At the TPSS level, trigonal Co2PtAl3 (space group P3m1) shows a density of states within about 0.2 eV of the Fermi energy of 0.725 states/eV per atom, a DOS spin polarization near E_F of -45.59 % and a largest single-site spin moment (m_max) of 1.961 Bohr magnetons. At the DFT-HSE06 level, monoclinic SnMoSe4 (space group Cm) (at 8 GPa) shows a density of states within about 0.2 eV of the Fermi energy of 0.238 states/eV per atom. According to PET-OMat-S (machine-learned potential), orthorhombic Y5As4Te (space group Immm) has a min. optical phonon freq. at Γ (imag. as negative) of 63.60 cm⁻¹. According to DFT-HSE06, monoclinic ordered In0.5Al1.5NAs (space group Cm) (remark: doubtful: it includes the strain energy of another functional's geometry) has a heat of formation of -0.47 eV per atom. According to DFT-HSE06, HfZrTi6Mn4 (space group I4/mmm) (at 5 GPa) (remark: doubtful: the average over energy may be far from the value at the Fermi level itself, and can even change the other way) has a density of states within about 0.4 eV of the Fermi energy of 0.598 states/eV per atom. At the rev-vdW-DF2 level, β-gallium(II) sulfide (space group P63/mmc) shows a volume of 21.7 A^3/atom. Measurements on it find a volume of 21.57 Å³/atom (diffraction). According to DFT-HSE06, rhombohedral ordered Sc0.2In0.4Al0.4N (space group R3m) has a calculated energy gap of 1.43 eV. According to rev-vdW-DF2, trigonal ZrSi5CGe5 (space group P3m1) has a density of states within about 0.4 eV of the Fermi energy of 0.456 states/eV per atom. At the N12-SX level, orthorhombic Al4N2PAs (space group Pmm2) shows a calculated energy gap of 0.73 eV. At the DFT-PBEsol level, cubic Cu6PbWTe8 (space group F-43m) shows a volume of 26.7 A^3/atom. According to DFT-HSE06, MoCo5 (space group Cmmm) (remark: doubtful: it relaxed to a cell whose proportions differ from the given one's by over 8%) has a calculated energy gap of 0.00 eV. At the GLLB-SC level, tetragonal SnHgZn2S4 (space group I-42m) shows a conduction-band effective mass of 0.91 m₀.